Calculated properties

CoNiSi2 (P21) / r²SCAN / average volume per atom 10.8 Å³ per atom
rutile WO2 (P42/mnm) / r²SCAN / average volume per atom 11.1 Å³ per atom; vs lab value: WO2 (P21/c): volume 11.09 Å³/atom (diffraction)
orthorhombic Ti6MoWSi8 (Cmmm) / PBEsol / average volume per atom 14.2 Å³ per atom
BaS (P63/mmc) / MACE-MPA-0 (machine-learned potential) / average volume per atom 33.6 Å³ per atom; vs lab value: BaS (Fm-3m): volume 32.58 Å³/atom (diffraction)
Fe2Co3 (R-3m) / EAM (force field) (remark: not the ground state) / average volume per atom 11.3 Å³ per atom
monoclinic ordered Cd0.5Zn0.5O (C2/m) / PBEsol+D3 / average volume per atom 11.1 Å³ per atom
cubic LiHfRhPb (F-43m) / HSE06 / average volume per atom 16.9 Å³ per atom
trigonal TiTaC (P3m1) / PET-OMat-S (machine-learned potential) / average volume per atom 13.5 Å³ per atom
monoclinic Ti4Ta2MoWAl16 (Pm) / GAM (remark: doubtful: the cells may differ in a second way, such as a distortion that only some of them made, so their differences needn't come from the stated change) / average volume per atom 15.3 Å³ per atom
orthorhombic TiMoGe4 (Pmn2_1) / r²SCAN / average volume per atom 16.2 Å³ per atom
hexagonal YSeF (P6_3/mmc) / PET-MAD-S 1.6 (machine-learned potential) / average volume per atom 18.4 Å³ per atom; vs lab value: YSeF (Pnma): volume 21.28 Å³/atom (diffraction)
monoclinic Pd2AlS3 (Cm) / PET-MAD-S 1.6 (machine-learned potential) / average volume per atom 19.1 Å³ per atom
scheelite-type SrZnF4 / PBEsol / average volume per atom 14.3 Å³ per atom; vs lab value: volume 14.42 Å³/atom (diffraction)
trigonal Pt4Ag2Se3S3 (P3m1) / B1WC / average volume per atom 19.0 Å³ per atom
trigonal Sc9Bi3C2N (P-3m1) / HSE06 / average volume per atom 18.5 Å³ per atom
tetragonal ordered Hf2Sn0.5Ge0.5 (P4/mcc) / r²SCAN / average volume per atom 20.6 Å³ per atom